First-principles data

Calculations on Cd2SSe [P4/mmm] (-0.8% uniaxial strain along [001]) with MACE-MPA-0 (machine-learned potential) yield a volume of 22 Å³/atom.
Calculations on monoclinic Li3In2CoO6 [C2/m] with r2SCAN yield a volume of 10 Å³/atom.
With PET-OMAD-S (machine-learned potential), we obtain for rhombohedral PbSiGe2 [R3m] a volume of 26 Å³/atom.
With MACE-MPA-0+D3(BJ) (machine-learned potential), we obtain for body-centered tetragonal C a volume of 6 Å³/atom. In experiments on C (Fd-3m), the volume is 5.67 Å³/atom (diffraction).
With PET-OMat-S (machine-learned potential), we obtain for cubic Cs2TlNiF6 [Fm-3m] (at 5 GPa) a volume of 17 Å³/atom.
Calculations on orthorhombic Fe3CoNi [Fmm2] (-3.6% biaxial strain in the (100) plane) with PBEsol yield a volume of 11 Å³/atom.
With PET-OMAD-S (machine-learned potential), we obtain for Pb2CGe [R3m] a volume of 25 Å³/atom.
Calculations on Na4BrCl3 [Pm-3m] (+3% biaxial strain in the (001) plane) with PBE yield a volume of 25 Å³/atom.
Calculations on cubic Pt2P [Fm-3m] with PBEsol yield a volume of 15 Å³/atom.
With r2SCAN+D3(BJ)-ATM, we obtain for hexagonal Sc2H3P3O9 [P6_3/m] a volume of 13 Å³/atom. Experimentally, Sc2H3P3O9 (P63/m) has a volume of 13.52 Å³/atom (293 K, diffraction).
Calculations on hexagonal Be3Al [P-6m2] with PET-OMAD-S (machine-learned potential) (remark: doubtful: it relaxed to a cell whose proportions differ from the given one's by over 8%) yield a volume of 10 Å³/atom.
Calculations on tetragonal Cr2MoO9 [P4/mmm] with PBE yield a volume of 13 Å³/atom.
With PBEsol, we obtain for orthorhombic ordered Ba0.5Sr0.5ZrO3 [Amm2] a volume of 14 Å³/atom.
Calculations on monoclinic ordered Si0.375Ge0.625 [Pm] with PBEsol yield a volume of 22 Å³/atom.
Calculations on SiGe3 [P3m1] (-1.5% biaxial strain in the (0001) plane) with GFN1-xTB (tight binding) yield a volume of 23 Å³/atom.
With PBEsol, we obtain for monoclinic PtPd4NiSi3 [Pm] a volume of 14 Å³/atom.
Calculations on rhombohedral GaInNAs [R3m] (at 3 GPa) with rVV10 yield a volume of 18 Å³/atom.
Calculations on hexagonal Al2PBr [P-6m2] (at 2 GPa) with LDA yield a volume of 23 Å³/atom.
Calculations on trigonal Sn4PtTe10 [P-3m1] (at 4 GPa) with rev-vdW-DF2 yield a volume of 28 Å³/atom.
With MACE-MPA-0 (machine-learned potential), we obtain for orthorhombic CaPbSn2O6 [Amm2] a volume of 14 Å³/atom.
Calculations on tetragonal PbRu2HfO6 [P4/mmm] with r2SCAN yield a volume of 12 Å³/atom.
With revPBE, we obtain for w-BN [P63mc] (+1.6% biaxial strain in the (10-10) plane) a volume of 6 Å³/atom. Experiment gives unstrained BN (F-43m) a volume of 5.91 Å³/atom (diffraction).
Calculations on trigonal HfTi2W3N6 [P3m1] (+2% biaxial strain in the (0001) plane) with PET-OMAD-S (machine-learned potential) yield a volume of 10 Å³/atom.
Calculations on LiCa2Mg [Fm-3m] (-1% biaxial strain in the (001) plane) with PET-OMAD-S (machine-learned potential) yield a volume of 30 Å³/atom.
With LDA, we obtain for wurtzite BP (+1% biaxial strain in the (0001) plane) a volume of 12 Å³/atom. Experimentally, unstrained BP (F-43m) has a volume of 11.68 Å³/atom (diffraction).
Calculations on rhombohedral MnFeCo3Ni3 [R-3m] (-0.75% biaxial strain in the (0001) plane) with MEAM (force field) yield a volume of 11 Å³/atom.
With PW91, we obtain for fcc Ni (remark: doubtful) a volume of 11 Å³/atom. In the lab, it shows a volume of 10.94 Å³/atom (293 K, diffraction).
With PBE+D3(BJ), we obtain for trigonal ordered Hf0.6Ti0.4Se1.2Te0.8 [P3m1] a volume of 25 Å³/atom.
Calculations on rhombohedral TaGe2Sb [R3m] with PBE yield a volume of 22 Å³/atom.
Calculations on SbFeO3 [R3m] (-0.75% uniaxial strain along [0001]) with PBE yield a volume of 13 Å³/atom.
Calculations on rhombohedral ordered In0.8Ga0.2Bi [R3m] (+2.25% biaxial strain in the (0001) plane) with PET-MAD-S 1.6 (machine-learned potential) yield a volume of 38 Å³/atom.
Calculations on monoclinic Ni3Fe [C2/m] (+1% biaxial strain in the (001) plane) with MACE-MPA-0 (machine-learned potential) yield a volume of 11 Å³/atom. Measurements on unstrained Ni3Fe (Pm-3m) find a volume of 11.14 Å³/atom (diffraction).